First-principles data

According to r²SCANh, rhombohedral KBOC (K3B6O10Cl) [R3m] has an average volume per atom of 12.9 A^3/atom. Measurements on K3B6O10Cl (R3m) find a volume of 12.99 Å³/atom (296 K, diffraction).
At the r²SCAN level, ZrNbC2 [R-3m] shows an average volume per atom of 12.1 A^3/atom.
At the r²SCAN level, trigonal Al1 Fe3 Si2 [P-3m1] shows an average volume per atom of 10.5 A^3/atom.
At the r²SCAN level, monoclinic Ag1 In3 Sr2 [Cm] shows an average volume per atom of 28.7 A^3/atom.
According to r²SCAN+rVV10, monoclinic ordered Bi2Te2.5S0.5 [Cm] has an average volume per atom of 33.8 A^3/atom.
At the r²SCAN level, Zn4O3Te [I-42m] shows an average volume per atom of 14.9 A^3/atom.
At the r²SCAN level, monoclinic ordered MgSe0.2S0.8 [C2/m] shows an average volume per atom of 18.2 A^3/atom.
At the r²SCAN level, tetragonal As1 Ge1 La1 Ni2 [I4mm] shows an average volume per atom of 17.2 A^3/atom.
According to r²SCAN, Zr3AlN [Cmcm] has an average volume per atom of 17.5 A^3/atom.
According to rev-vdW-DF2, hexagonal Ba1 Cu1 [P63/mmc] has an average volume per atom of 34.5 A^3/atom.
At the r²SCAN level, HfMoTc2 [Fm-3m] shows an average volume per atom of 15.9 A^3/atom.
According to r²SCAN, tetragonal Ba2 Bi2 O7 Rb1 [I4mm] has an average volume per atom of 17.2 A^3/atom.
At the r²SCAN level, trigonal C1 In2 O1 Ti4 [P-3m1] shows an average volume per atom of 14.7 A^3/atom.
According to r²SCAN, orthorhombic Al2 O2 Sc5 [Imma] has an average volume per atom of 18.3 A^3/atom.
At the HSE level, monoclinic Cu1 O3 Ta1 [C2/m] shows an average volume per atom of 14.1 A^3/atom.
At the HSE06+D3 level, BeI2 [Ibam] shows an average volume per atom of 31.9 A^3/atom. As measured, BeI2 (Ibam) has a volume of 34.29 Å³/atom (diffraction).
According to PBE0, BiGaTeO6 [P312] has an average volume per atom of 12.8 A^3/atom.
At the r²SCAN level, monoclinic Bi3 O2 S3 [C2/m] shows an average volume per atom of 20.9 A^3/atom. As measured, Bi3 O2 S3 (I4/mmm) has a volume of 20.31 Å³/atom (diffraction).
According to r²SCAN, orthorhombic B1 Co6 Ge2 [Amm2] has an average volume per atom of 10.7 A^3/atom.
At the r²SCAN+rVV10 level, tetragonal Al2 Cu1 Se4 [I-4] shows an average volume per atom of 23.2 A^3/atom.
According to r²SCAN, orthorhombic Al1 Be1 Na3 O8 Si2 [P21212] has an average volume per atom of 11.9 A^3/atom.
According to r²SCAN, tetragonal Cu1 Re4 Ti5 [P4/mmm] has an average volume per atom of 14.9 A^3/atom.
At the r²SCAN level, trigonal N2 Se1 Th2 [P-3m1] shows an average volume per atom of 20.4 A^3/atom.
According to r²SCAN+rVV10, potassium nitrate phase IV [Pnma] has an average volume per atom of 14.8 A^3/atom. Experiment gives it a volume of 15.96 Å³/atom (298 K, diffraction).
At the HSE level, monoclinic B1 K2 Na1 P2 [C2/m] shows an average volume per atom of 27.3 A^3/atom. Measurements on B1 K2 Na1 P2 (C2/m) find a volume of 27.16 Å³/atom (diffraction).
According to r²SCAN, orthorhombic Li1 Nd2 S3 [Immm] has an average volume per atom of 22.8 A^3/atom.
At the r²SCAN level, Ca2Cu3 [Cmcm] shows an average volume per atom of 21.1 A^3/atom.
At the r²SCAN level, L10 iron palladium shows an average volume per atom of 13.7 A^3/atom.
According to r²SCAN, rhombohedral Ba3 O1 [R-3] has an average volume per atom of 41.0 A^3/atom.
At the r²SCAN level, SrHgAl [Imm2] shows an average volume per atom of 26.2 A^3/atom.
At the r²SCAN level, K2Ni12As7 [P-6] shows an average volume per atom of 14.1 A^3/atom. Experiment gives it a volume of 13.72 Å³/atom (diffraction).
At the r²SCAN level, triclinic Ge4 O10 Zr1 [P-1] shows an average volume per atom of 10.0 A^3/atom.